DFT results

[HSE06] Mg4NiAu2 [R-3m], (10-10) facet, film thickness 3.9 Å (remark: doubtful: it includes the strain energy of another functional's geometry): γ_surf = 1.05 J/m2
[HSEsol] MoPt4Ni3 [C2/m], cobalt atom occupying a nickel lattice site (next to 4 Mo and 8 Pt), 1-in-12 replacement: highest spin magnetic moment among all atomic sites = 2.341 Bohr magnetons
[r²SCAN] GeBi2Te4 [R-3m], tantalum atom occupying a germanium lattice site, 1-in-4 replacement: theoretical largest Eg near the Fermi energy = 0.506 eV, theoretical HOMO-LUMO gap = 0.000 eV; vs measured: undoped GeBi2Te4 (R-3m): band gap = 0.2 eV
[HSE06] SnSi3 [Pmmn], (100) facet, 8.1 Å thick hydrogen-passivated film: distance between the slab's top and bottom atomic planes, not counting H = 6.158 Å, d_min (non-H atoms only) = 2.340 Å